{"compound": "Al2CS", "space_group": "P3m1", "method": "PBEsol", "remark": "doubtful", "mean nearest-neighbor separation [Å]": 2.034, "lattice constant a [Å]": 3.431, "mean first-shell distance at the Al site [Å]": 1.985}
{"compound": "BaMg2Bi2", "space_group": "P-3m1", "method": "PBEsol", "calculated minimum direct band gap [eV]": 0.667}
{"compound": "NiSi (nickel silicide)", "space_group": "Pmmn, #59", "method": "PBE", "average volume per atom [Å^3/atom]": 12, "measured": "NiSi (Pnma): volume 12.09 Å³/atom (diffraction)"}
{"compound": "Ti3Co3SnSi2 (titanium cobalt tin silicide)", "space_group": "P-62m, #189", "method": "SCAN", "N(E) within ~0.2 eV of EF [states/eV per atom]": 0.724}
{"compound": "InZr2C MAX phase", "space_group": "P63/mmc, #194", "method": "PBEsol", "average volume per atom [Å^3/atom]": 18}
{"compound": "InScO3 (indium scandium oxide)", "space_group": "R3m, #160", "method": "MACE-MPA-0 (machine-learned potential)", "average volume per atom [Å^3/atom]": 13}
{"compound": "GaAl4Sb5", "space_group": "R3m", "method": "PBEsol", "average volume per atom [Å^3/atom]": 29}
{"compound": "B20 CoSi", "space_group": "P213, #198", "system": "+3% biaxial strain in the (001) plane", "method": "GFN1-xTB (tight binding)", "average volume per atom [Å^3/atom]": 12}
{"compound": "Ni5Co3Si3Ge", "space_group": "Pm, #6", "system": "+2.25% shear strain between [001] and [100]", "method": "PET-OMat-S (machine-learned potential)", "strain energy [meV atom⁻¹]": 1.146, "shearing stress (τ) [GPa]": 1.453}
{"compound": "intermetallic GaAlBi2", "space_group": "P-4m2, #115", "system": "on the lattice of GaAlSb2", "method": "PBE0", "calculated minimum direct band gap [eV]": 0.408}
{"compound": "TiAsCl", "space_group": "P3m1, #156", "method": "PET-OMAD-S+D3(BJ) (machine-learned potential)", "average volume per atom [Å^3/atom]": 18}
{"compound": "CdHgSTe", "space_group": "P3m1", "method": "PET-OMat-S (machine-learned potential)", "compression modulus [GPa]": 39}
{"compound": "InPS4", "space_group": "I-4", "system": "-2% biaxial strain in the (001) plane", "method": "PBE0@PBE", "calculated electronic band gap [eV]": 4.1, "measured": "unstrained InPS4 (I-4): band gap 3.44 eV"}
{"compound": "Ge3HfF10", "space_group": "Pmmm, #47", "method": "BLYP", "electron effective mass m* [m_0]": 0.56}
{"compound": "TaCr4C5 (tantalum chromium carbide)", "space_group": "R-3m, #166", "system": "spins ferromagnetic", "method": "BLYP", "magnetization M [Bohr magnetons per atom]": 0.0}
{"compound": "MnFeCr4S8 (manganese iron chromium sulfide)", "space_group": "F-43m, #216", "method": "SevenNet-0 (machine-learned potential)", "remark": "not the ground state", "speed of sound (longitudinal, polycrystalline) [km/s]": 4.450, "speed of sound (shear waves, polycrystal) [km/s]": 2.495, "Debye characteristic temperature from elastic data [K]": 316.1}
{"compound": "intermetallic Fe13Sn3", "space_group": "Pm-3m, #221", "system": "at 5 GPa", "method": "PBE", "N(E) within ~0.4 eV of EF [states/eV per atom]": 0.893, "spin polarization around the Fermi energy [%]": -19.26, "largest on-site spin moment [μ_B]": 2.514}
{"compound": "intermetallic Fe3Co2Ni7", "space_group": "Pmmm, #47", "system": "-1% biaxial strain in the (001) plane", "method": "EAM (force field)", "strain energy [meV atom⁻¹]": 1.056, "⟨σ∥⟩ (tension positive) [GPa]": -1.588}
{"compound": "HfNbTiO6 (hafnium niobium titanium oxide)", "space_group": "Imm2, #44", "method": "optB88-vdW+U", "largest on-site spin moment [μ_B]": 0.932}
{"compound": "ZrNbN2 (zirconium niobium nitride)", "space_group": "P4/mmm, #123", "system": "-1% uniaxial strain along [110]", "method": "PET-OMat-S (machine-learned potential)", "average volume per atom [Å^3/atom]": 11}
{"compound": "Ni3S2", "space_group": "R32", "system": "-3% biaxial strain in the (0001) plane", "method": "PBE", "remark": "without LO-TO splitting", "ω_max(Γ) [cm⁻¹]": 381, "measured": "unstrained Ni3S2 (R32): highest zone-centre phonon 351 cm⁻¹ (Raman)"}
{"compound": "Y2Sc2InN5 (yttrium scandium indium nitride)", "space_group": "Cm, #8", "method": "PBEsol", "energy relative to the C2/m ordering [meV atom⁻¹]": -2.494}
{"compound": "BiSbSe2Te", "system": "two-dimensional (2D) nanosheet, +2% biaxial strain in its plane", "method": "PBE", "lowest Γ-point phonon frequency excluding acoustic modes (imaginary reported as negative) [cm⁻¹]": 42.05}
{"compound": "Zn2CdO3", "space_group": "Cmc21", "method": "PBE", "remark": "without LO-TO splitting", "ω_max(Γ) [cm⁻¹]": 497}